{"compound": "CrRh", "space_group": "R-3m, #166", "method": "vdW-DF3-opt2", "remark": "not the ground state; doubtful", "density of states N(E) averaged over approximately E_F ± 0.2 eV [states/eV per atom]": 1.218, "avg. Fermi velocity v_F [10⁵ m/s]": 4.052, "ΔE relative to Pmma [meV atom⁻¹]": 139.0}
{"compound": "C34H44", "space_group": "P-1, #2", "system": "4.5 GPa", "method": "rVV10", "V/N [Å³/atom]": 6.8, "experiment": "C34H44 (P-1) at ambient pressure: volume 8.63 Å³/atom (223 K, diffraction)"}
{"compound": "ReSTe", "space_group": "F-43m, #216", "system": "+3% (111) biaxial strain", "method": "HSE06", "remark": "doubtful: the gap is so narrow that the bands may be crossed or inverted", "computed E_g [eV]": 0.12}
{"compound": "hcp Rh", "space_group": "P63/mmc", "method": "LDA", "remark": "doubtful", "avg. Fermi velocity v_F [10⁵ m/s]": 3.971}